Calculated properties

YInS2 (R3m) / r2SCAN / shear modulus (Hill average): 18.88 GPa / Young's modulus (Hill average): 48.51 GPa / elastic constant C11: 76.28 GPa / elastic constant C12: 24.38 GPa / elastic constant C13: 18.06 GPa / elastic constant C33: 66.72 GPa
Hf3TiPt6 (Amm2) / LDA (remark: doubtful: it includes the strain energy of another functional's geometry) / formation energy: -1.07 eV/atom
AgBSe2, (110)-cut slab, roughly 8 angstroms thick, using the ordered phase's crystallographic axes, outermost selenium atoms replaced by sulfur / PBEsol / mean distance to the nearest neighbour: 2.094 Å / height between the outermost atoms: 7.058 Å / distance from a replaced site to the nearest atom of the rest of the film: 1.778 Å
Fe4Co3Ni9 (P-4m2) / PET-OMat-S (machine-learned potential) / shear modulus (Hill average): 91.98 GPa / Young's modulus (Hill average): 233.2 GPa / elastic constant C11: 235.8 GPa / elastic constant C12: 127.2 GPa / elastic constant C13: 135.1 GPa / elastic constant C33: 237.2 GPa
Ag6Al (R-3), (0001) surface, 4.7 Å film / HSE06 (remark: doubtful) / density of states within about 0.2 eV of the Fermi level: 0.246 states/eV per atom
Y3CuZn2 (P4/mmm) / vdW-DF3-opt1 / density of states within about 0.4 eV of the Fermi level: 0.878 states/eV per atom
Mn2SSe2 (R-3m), nanosheet, 2L / HSEsol / theoretical band gap: 0.00 eV
SrV2O5 (P21/m), neutral V vacancy, 32-atom cell / PBEsol+SOC / largest orbital moment on one atom, in size: 0.016 μB
Ca2NiTe4O10Cl2 (P-1), neutral O vacancy (VO) (site 5 of 5), supercell size: 38 atoms / r2SCAN+rVV10 / net spin moment of the cell: 4 μB / largest spin moment on one atom: 1.646 μB
ZrTiO4 (Pmn21) / DD-RSH-CAM / theoretical band gap: 5.49 eV [experiment: ZrTiO4 (alloy, Pbcn): band gap 3.65 eV (diffuse reflectance at room temperature)]
Cu2GaAlS2Se2 (C2), Pd incorporated on the Cu sublattice (PdCu) (site 2 of 2), 1 out of 10 / r2SCAN / lattice constant a: 7.769 Å / lattice constant b: 10.75 Å / lattice constant c: 5.451 Å / mean distance from the doped site to its 4 nearest neighbours: 2.496 Å / change in volume per atom: 0.681 %
Mg4CoRh3Si2 (Amm2) / r2SCAN / density of states within about 0.4 eV of the Fermi level: 0.429 states/eV per atom / energy of mixing from Mg2Co2Si and Mg2Rh2Si in the P4/mbm structure: 7.413 meV/atom
Mg4Cd4S4TeSe3 (I4/mmm) / r2SCAN / formation energy: -1.02 eV/atom
HfTi3Ni4Si4 (P-43m) / MACE-MPA-0 (machine-learned potential) / bulk modulus: 149 GPa
Mg2TeO5 (C2/c), Zn incorporated on the Mg sublattice (ZnMg), 1 out of 12 / HSE06 / lattice constant a: 10.37 Å / lattice constant b: 5.156 Å / lattice constant c: 7.161 Å / mean distance from the doped site to its 6 nearest neighbours: 2.157 Å / change in volume per atom: 0.127 %
Ga2TeS (P2/m) / LDA / theoretical band gap: 0.20 eV